crystal  space group  theory  result  experiment
Na1 Sc1 Te2  P-42<sub>1</sub>m  HSE06  mass density 4.635 g/cm^3; mean distance to the closest neighbouring atom 2.897 Å; unit-cell edge length a 7.473 Å; lattice constant c 4.146 Å; mean distance between the sodium site and the 4 closest atoms 2.954 Å  -
chalcopyrite NaPN<sub>2</sub>  -  PBEsol  mass density 3.135 g/cm^3; mean distance to the closest neighbouring atom 1.835 Å; unit-cell edge length a 4.974 Å; lattice constant c 7.020 Å; mean distance between the sodium site and the 4 closest atoms 2.403 Å  a = 4.972, c = 6.976 Å (diffraction)
B2 C1 La1 Rh2  I4/mmm  r²SCAN  mass density 8.078 g/cm^3; mean distance to the closest neighbouring atom 1.948 Å; unit-cell edge length a 3.884 Å; lattice constant c 10.31 Å; mean distance between the rhodium site and the 4 closest atoms 2.221 Å  a = 3.896, c = 10.247 Å (polycrystal, powder X-ray diffraction)
Au2 Cl6 Sn1 Sr1  R-3  r²SCAN  mass density 4.640 g/cm^3; mean distance to the closest neighbouring atom 2.546 Å; average distance from Au to its 6 nearest neighbors 3.238 Å  -
Li2 Se3 Zr1  C2/m  r²SCAN  mass density 4.566 g/cm^3; mean distance to the closest neighbouring atom 2.701 Å; unit-cell edge length a 6.713 Å; unit-cell parameter b 11.62 Å; lattice constant c 6.761 Å; cell angle beta (conventional cell) 109.4 degrees  -
Pd1 Ru1 Si2 Zr1  I-4m2  r²SCAN  mass density 7.613 g/cm^3; mean distance to the closest neighbouring atom 2.481 Å; unit-cell edge length a 3.935 Å; lattice constant c 9.998 Å; mean distance between the palladium site and the 4 closest atoms 2.382 Å  -
Al2 In1 Li3 Y6  Immm  r²SCAN  mass density 4.015 g/cm^3; mean distance to the closest neighbouring atom 3.163 Å; unit-cell edge length a 5.204 Å; unit-cell parameter b 7.363 Å; lattice constant c 15.61 Å; mean distance between the lithium site and the 8 closest atoms 3.188 Å  -
Ge3 Si1 Ti1 V1  C2  r²SCAN  mass density 6.524 g/cm^3; mean distance to the closest neighbouring atom 2.560 Å; unit-cell edge length a 4.853 Å; unit-cell parameter b 8.409 Å; lattice constant c 4.936 Å; cell angle beta (conventional cell) 119.4 degrees  -
As4 Ge1 Hg2 Sn1  I-42m  r²SCAN  mass density 6.862 g/cm^3; mean distance to the closest neighbouring atom 2.539 Å; unit-cell edge length a 5.927 Å; lattice constant c 12.29 Å; average distance from Hg to its 4 nearest neighbors 2.628 Å  -
Ag1 Au1 Cu1 Sb1 Se4  P222  PBEsol  mass density 7.700 g/cm^3; mean distance to the closest neighbouring atom 2.567 Å; unit-cell edge length a 5.516 Å; unit-cell parameter b 5.554 Å; lattice constant c 5.673 Å; mean distance between the selenium site and the 4 closest atoms 2.683 Å  -
YTi2Rh3  P4/mmm  r²SCAN  mass density 8.290 g/cm^3; mean distance to the closest neighbouring atom 2.688 Å; unit-cell edge length a 3.087 Å; lattice constant c 10.37 Å; mean distance between the titanium site and the 8 closest atoms 2.649 Å  -
Al2 V1 W3  P4/mmm  r²SCAN  mass density 12.18 g/cm^3; mean distance to the closest neighbouring atom 2.696 Å; unit-cell edge length a 3.271 Å; lattice constant c 8.365 Å; mean distance between the aluminum site and the 14 closest atoms 2.879 Å  -